| Crystal | Symmetry | Case | Functional | Result | experiment |
|---|---|---|---|---|---|
| Sn3S2I2 | #12 | - | PET-MAD-S 1.6 (machine-learned potential) | formation energy per atom -0.55 eV atom⁻¹ | - |
| WNi3MgZn intermetallic | #139 | - | r2SCAN+rVV10 | formation energy per atom -0.09 eV atom⁻¹ | - |
| clinosafflorite (CoAs2) | - | uniaxial strain ∥ [010]: +1% | GGA-PBEsol | volume per atom 15.1 A^3/atom | unstrained CoAs2 (P21/c): volume 15.42 Å³/atom (diffraction) |
| LiCuInAlTe4 | #82 | - | r²SCAN | lattice constant a 6.197 Å; lattice parameter c 12.51 Å; crystallographic density D_x 4.995 g/cm³; mean NN distance 2.651 Å; minimum first-shell distance around Cu 2.607 Å; maximum first-shell bond length around copper 2.607 Å | - |
| InAl2B2As5 | R3m | +2.25% shear strain between [11-20] and [0001] | r²SCAN | strain energy 1.346 meV/atom; shearing stress (τ) 0.948 GPa | - |
| YPt intermetallic | #221 | - | r²SCAN | electronic mean free path ℓ at 300 K 8.920 nm | - |
| titanium chromium nitride (TiCrN2) | #123 | - | HSE | volume per atom 9.1 A^3/atom | - |
| CsZn2BO3Cl2 | #155 | (0001) plane strained biaxially by -1.5%, remaining dimensions unchanged | r²SCAN | strain energy 4.235 meV/atom; average in-plane stress (tensile positive) -2.001 GPa | - |
| barium arsenide (Ba2As) | #139 | +1.5% isotropic strain within the (100) plane | r²SCAN | volume per atom 38.8 A^3/atom | unstrained Ba2As (I4/mmm): volume 38.07 Å³/atom (diffraction) |
| Si2Ge3C | Imm2 | - | GFN1-xTB (tight binding) | volume per atom 19.5 A^3/atom | - |
| Fe5Ga intermetallic | #12 | uniaxial strain ∥ [010]: +0.8% | PBEsol+DMFT | largest persistent d-electron local moment in the paramagnet 1.978 Bohr magnetons; largest instantaneous d-electron local moment 2.434 Bohr magnetons | - |
| CaPbF6 | Fm-3m | at 2 GPa | HSE | calculated minimum direct band gap 6.170 eV | - |